NaSnO$_5$As (C2/c) by GGA-PBE -> density 4.62 g/cm³, energy above competing phases -29 meV/atom, cohesive energy 4.40 eV/atom
TcReBr$_8$ (P2) by r²SCAN+rVV10 -> net magnetic moment 0.00 μB/atom
Ba4Ta2O9 (P63/m) by r²SCAN -> energy given off on taking up solid Si 1.34 eV per Si atom, mass that the first step takes up as Si 5.9 %
orthorhombic CsSnBr3 (Pnma) by r²SCAN+rVV10 -> net magnetic moment 0.00 μB/atom
PaYO$_4$ (R$\bar{3}$m) by r²SCAN -> formation energy -4.01 eV/atom
HgRbFr$_2$F$_5$ (Pmc2$_1$) by r²SCAN -> formation energy -2.44 eV/atom
NiTaRbAs$_2$ (I$\bar{4}$m2) by HSE -> calculated least direct gap 0.36 eV
Ni$_2$ZrGe$_2$ (I4/mmm) by r²SCAN -> calculated band gap 0.00 eV
Ti$_3$Sb (P6$_3$/mmc) by GGA-PBE -> volume 17.8 Å³/atom; vs experiment: Ti3Sb (Pm-3n): volume = 17.76 Å³/atom (diffraction)
WTa$_3$LaO$_{12}$ (Pm) by r²SCAN -> formation energy -3.05 eV/atom
Fe$_2$AgO$_4$ (P2/m) by r²SCAN+U -> largest atomic moment 3.91 μB, magnetisation 0.03 T, size of the spin polarisation at Fermi level 49 %, lead of parallel spins over the best other order -54 meV per magnetic atom
Rh$_6$Gd$_2$B (P4/mmm) by r²SCAN -> shear modulus 76 GPa, Young's modulus 200 GPa